First-principles data

Calculations on ScPb2SbO6 [No. 123] (-3% uniaxial strain along [110], other dimensions held) with GGA-PBEsol yield a mean distance to the nearest neighbour of 2.136 Å, a shortest distance from Sc to its first shell of neighbours of 2.011 Å and a longest distance from Sc to its first shell of neighbours of 2.092 Å.
With PBEsol+D3(BJ), we obtain for wurtzite AlP [No. 186] (+2% uniaxial strain along [1-100]) an energy relative to the unstrained cell of 3.047 meV/atom and a uniaxial stress, positive in tension of 2.482 GPa.
With GGA-PBEsol, we obtain for Ba4PbO5 [No. 139] a hole mass (harmonic mean over directions) of 0.443 m_e.
In experiments on MgSb2O6 (P42/mnm), the optical gap is 4.05 eV (the middle of three measurements from 3.86 to 4.3 eV, at an unstated temperature). With HSE06, we obtain for MgSb2O6 [P-421m] a calculated smallest direct gap of 1.759 eV.